Computed values

Compound  Symmetry  Case  lab value  Functional  Remark  Result
half-Heusler lithium zinc nitride  -  -  band gap = 1.98 eV (photoacoustic spectroscopy)  PBEsol  -  theoretical smallest direct gap 0.714 eV
YB6  Pm-3m  -  -  r2SCAN  -  volume 10 Å³ per atom
ordered Ga0.5Al0.5As  P3m1, No. 156  uniaxial strain ∥ [0001]: +2.4%  -  PET-OMAD-S (machine-learned potential)  -  energy relative to the unstrained cell 5.249 meV/atom; uniaxial stress, positive in tension 3.025 GPa
RbN3  P4/mmm  +3% biaxial strain in the (100) plane  -  PBEsol  -  energy relative to the unstrained cell 5.427 meV/atom; mean in-plane stress, positive in tension 1.574 GPa
zirconium nickel tin half-Heusler  -  -  -  PET-OMAD-S (machine-learned potential)  -  bulk modulus 125 GPa
Sr2NH  R-3m  -  -  PET-OMAD-S (machine-learned potential)  -  energy of formation -0.7 eV per atom
cubic aluminium phosphide  -  +3% biaxial strain in (001), no Poisson relaxation  unstrained AlP (F-43m): band gap = 2.45 eV (300 K, indirect absorption edge)  GW (G0W0 from PBE)  -  theoretical band gap 2.2 eV
TiRhAl2  P-6m2, No. 187  -  -  PBEsol  without LO-TO splitting  top optical phonon 347 cm⁻¹
alpha-GeTe  R3m  at 1 GPa  GeTe (R3m): hole mass = 0.3 m_e (2e+20 carriers per cm³, density-of-states)  PBEsol  doubtful: the gap is so narrow that the bands may be inverted  hole mass (harmonic mean over directions) 0.101 m_e
ordered Ga0.5Al0.5N  P4/mmm, No. 123  -  -  PBEsol+D3  -  theoretical smallest direct gap 2.191 eV
KYTe2  R-3m  -  -  PBEsol  -  lattice constant a 4.414 Å; lattice constant c 24.29 Å; density 4.657 g/cm³; mean distance to the nearest neighbour 3.166 Å
NaCl-type lutetium monosulfide  -  under biaxial strain of -0.75% in the (001) plane  -  PBEsol  -  density 9.327 g/cm³; mean distance to the nearest neighbour 2.634 Å; shortest distance from Lu to its first shell of neighbours 2.634 Å; longest distance from Lu to its first shell of neighbours 2.657 Å; strain normal to the (001) plane 0.128 %
BeZnS2  P-4m2, No. 115  -  -  r2SCAN  -  theoretical band gap 3.5 eV
2H-CuAlO2  P63/mmc  -  volume = 9.99 Å³/atom (diffraction)  LDA  -  volume 10 Å³ per atom
Cs2PtC2  P-3m1, No. 164  -  highest zone-centre phonon = 1835 cm⁻¹ (powder, Raman)  MS2  without LO-TO splitting  top optical phonon 1834 cm⁻¹
Al2BP3  I-4m2, No. 119  uniaxial strain ∥ [100]: -1%  -  r2SCAN  -  mean electron mass 0.34 electron masses